At the B1WC level, Mg3MoP4 [Pmn21] (+1% uniaxial strain along [100], other dimensions held) shows a calculated energy band gap of 1.41 eV.

At the DD-r²SCANH level, Na$_{4}$BaP$_{2}$ [R$\bar{3}$m] (at the lattice parameters of Na$_{4}$RaP$_{2}$) shows a calculated energy band gap of 1.90 eV.

According to mBEEF, Ti$_{2}$Si [Immm] (at the lattice parameters of Ti$_{2}$Ga) has a calculated energy band gap of 0.00 eV.

According to HSE06, Ca$_{4}$MgTe$_{5}$ [Immm] (+2% equibiaxial strain in (001), other strain components zero) has a calculated energy band gap of 2.48 eV.

Experimentally, SrZnO2 (Pnma) has a band gap of 3.95 eV (nanostructure, optical absorption edge). According to PBEsol, strontium zinc oxide [P4/mmm] has a calculated energy band gap of 0.00 eV.

At the HSE03 level, PtNi$_{2}$ [Cmcm] shows a calculated energy band gap of 0.00 eV.

According to HSE06, NbV$_{2}$Au$_{3}$ [P4/mmm] (at the lattice parameters of NbV$_{2}$Rh$_{3}$) has a calculated energy band gap of 0.00 eV.

According to rVV10, Bi$_{2}$S$_{2}$Se [R$\bar{3}$m] (under uniaxial strain of +0.8% in the [1$\bar{1}$00] direction) has a calculated energy band gap of 0.51 eV.

According to HSE06+D3(BJ), Ta2CdCl6 [C2/m] has a calculated energy band gap of 0.00 eV.

According to LC-ωPBE, Fr2Tl2I3Br [Pm] (+1% uniaxial strain along [001]) has a calculated energy band gap of 8.32 eV.

At the HISS level, ordered Ta$_{0.5}$Nb$_{0.5}$Ni$_{2}$Al$_{3}$ [I4/mmm] shows a calculated energy band gap of 0.00 eV.

In the lab, unstrained AlSb (F-43m) shows a band gap of 1.58 eV (indirect). According to HSE06, aluminum antimonide [P6$_{3}$/mmc] ((0001) in-plane biaxial strain of +2%) has a calculated energy band gap of 0.00 eV.

At the PBEsol level, Mg$_{3}$NbN$_{3}$ [Cmcm] shows a calculated energy band gap of 0.00 eV.

According to HSE06, LaZnGa$_{2}$ [R$\bar{3}$m] (at the lattice parameters of LaAuGa$_{2}$) has a calculated energy band gap of 0.00 eV.

According to HSEsol, NiCuSb$_{2}$ [P$\bar{3}$m1] ((11$\bar{2}$0) in-plane biaxial strain of -2%) has a calculated energy band gap of 0.00 eV.

According to TASK, Al$_{2}$SiS [I$\bar{4}$2d] has a calculated energy band gap of 1.85 eV.

At the PBEsol level, RbCsZn2AsP [C2/m] shows a calculated energy band gap of 0.53 eV.

According to HSE06, tetragonal Ti₆CoCuRh₄ [I4/mmm, no. 139] has a calculated energy band gap of 0.00 eV.

According to HSE06, ordered Zr$_{0.5}$Ti$_{0.5}$Si$_{2}$ [Amm2] has a calculated energy band gap of 0.00 eV.

According to HSE06, ordered In$_{0.25}$Ga$_{0.25}$Al$_{0.5}$N [P$\bar{4}$2m] has a calculated energy band gap of 3.13 eV.

According to GFN1-xTB (tight binding), AlB$_{4}$N$_{5}$ [I$\bar{4}$m2] (under uniaxial strain of +1% in the [110] direction) has a calculated energy band gap of 2.18 eV.

At the HSE06 level, CdGa$_{2}$GeAs$_{4}$ [I$\bar{4}$2m] shows a calculated energy band gap of 0.79 eV.

According to HSE06, B$_{7}$P$_{2}$As$_{3}$Sb$_{2}$ [R3m] ((11$\bar{2}$0) in-plane biaxial strain of +2.4%) has a calculated energy band gap of 0.77 eV.

According to evGW0@r²SCAN, half-Heusler TiPtGe (at p = 12 GPa) has a calculated energy band gap of 1.46 eV.